DFT results

| Compound | Space group | Case | Method | Remark | Result | observed |
|---|---|---|---|---|---|---|
| V2S2SeTe | P3m1 | neutral V vacancy (next to 6 S), 36-atom cell | r2SCAN+rVV10 | - | electronic DOS in a window of about ±0.4 eV centered on the Fermi energy 0.312 states/eV per atom; spin polarisation near the Fermi level -23.25 %; M$_{tot}$ per cell 8.775 μ_B; largest local magnetic moment (spin contribution) 0.958 μ_B | - |
| monoclinic Zn$_2$Pb$_6$S$_3$Se$_5$ | #6 | neutral Se antisite on the S site (Se$_{S}$) (next to 3 Zn), 32-atom cell | r2SCAN | - | mean radial shift ⟨Δr⟩ of the defect's first neighbours (negative if inward) 0.092 Å; largest displacement of a host atom 0.097 Å | - |
| PbGeSSe | Pmn21 | (010) surface, 11.5 Å film | HSE06@PBE | - | IP 3.70 eV | - |
| monoclinic NbTaYLaO$_8$ | #5 | - | PBE | - | m$_h$* (harmonic average over directions) 1.767 mₑ; ΔE$_{mix}$ vs. C2 LaYNb$_2$O$_8$ and C2 LaYTa$_2$O$_8$ 0.995 meV per atom | - |
| trigonal MgGeN$_2$(11$\bar{2}$0) surface | #156 | 8.0 Å film | PBEsol | - | computed E$_g$ 0.78 eV | MgGeN2 (Pna21): band gap 4.28 eV (film, optical transmittance) |
| tetrataenite (FeNi) | - | (110) surface plane, 8.9 Å film | vdW-DF2 | doubtful: it includes the strain energy of another functional's geometry | surface energy σ 2.09 J/m^2 | - |
| monoclinic SnGeSb$_4$Te$_8$ | #8 | two-dimensional (2D) nanosheet, 1 layer | PBE+D3(BJ) | - | cleavage energy E$_{cl}$ 0.48 J/m^2 | - |
| rhombohedral WSSe | #160 | two-dimensional (2D) nanosheet, 3 layers | PBE+D3(BJ) | - | cleavage energy E$_{cl}$ 0.65 J/m^2 | - |